Computed values

PBE run on KCu₄S₃ in P4/mmm, (101) slab finished: work function = 3.9 eV
r2SCAN+D4 run on AgBiSbTe₄ in R3m finished: density = 7.33 g/cm³, states at Fermi level = 0.49 per eV per atom
PBE hop and exchange barriers with kinetic Monte Carlo run on aluminum homoepitaxy on the (100) surface with −2% lattice strain, a growth temperature of 285 K and a growth rate of 0.5 ML/s finished: atoms swapped into the seed = 0.0 %
a calculation of Ce³⁺'s light (PBEsol ΔSCF and a learned potential's force constants) run on Sr₃H₂(BH₄)₂F₂ in P-1 finished: width of each of Ce³⁺'s two emission bands at 300 K = 392 meV
r2SCAN+rVV10 run on Nd₂O₂Te (neodymium oxytelluride) in I4/mmm (remark: 4f moments left out) finished: magnetic moment = 0.0 μB/atom
VASP (PBEsol with hybrid band edges) run on Zn-doped GaP (10^20.1 cm⁻³) grown at 1000 °C with an anion share of 0.6 finished: log10 of the holes per cm³ = 19.52, log10 of the compensating charge per cm³ = 19.55, supersaturation = 0.0458 eV
r²SCAN run on alpha-dimagnesium diphosphate finished: hole self-trapping energy = 0.96 eV, depth of the self-trapped hole's level = 2.43 eV
r²SCAN run on MgNbN₂ in R-3m finished: formation energy = -1.2 eV/atom
r2SCAN+rVV10 run on PbTi₂SnO₆ in P4mm, (001) slab (remark: may be polar) finished: surface energy = 0.8 J/m2
r²SCAN run on LiInSiO₄ in Pnma finished: magnetic moment = 0.0 μB/atom
r²SCAN run on LaPd in Cmcm, interstitial H finished: binding energy of one added H atom = 0.57 eV, volume that one added H atom takes up = 0.9 Å³, change of the cell's net moment with one H atom added = 0.00 μB
r2SCAN+rVV10 run on PbB₂TeO₆ in R-3 finished: calculated band gap = 2.7 eV